Q: What does r2SCAN give for Zn2N (P4_2/mnm)?
A: The E_f is 0.30 eV/atom.

Q: What does optPBE-vdW give for PbCdSeTe (P2/m) (remark: doubtful: it includes the strain energy of another functional's geometry)?
A: The E_f is -0.42 eV/atom.

Task: estimate the HSE06 result for Ta4RuFe3 (P4/mmm).
Answer: magnetization M 0.54 μB/atom

Q: What does MACE-MPA-0 (machine-learned potential) give for Ta2Nb3Pd (Cmmm) (remark: without LO-TO splitting)?
A: The maximum zone-center phonon frequency (no LO-TO splitting) is 183 cm⁻¹.

Task: estimate the PBEsol result for CSi4 (Imm2).
Answer: polycrystalline shear wave velocity 5.196 km s⁻¹ and Debye temperature from elastic constants 688.8 K

Task: estimate the PBEsol result for Li2ReO3 (R-3c) (remark: not the ground state).
Answer: volume per atom 8.7 Å3/atom
As measured, Li2ReO3 (R3c) has a volume of 8.79 Å³/atom (diffraction).

Q: What does r2SCAN give for LuMnRh2 (Pmmm) (same cell size and shape as TiMnRh2)?
A: The mean density of states in a window of roughly ±0.4 eV centred on E_F is 0.414 states/eV per atom and the maximum atom-resolved spin moment is 3.806 μB.

Task: estimate the LDA (VWN) result for Ta3Cu5 (P4/mmm).
Answer: mean density of states in a window of roughly ±0.2 eV centred on E_F 0.808 states/eV per atom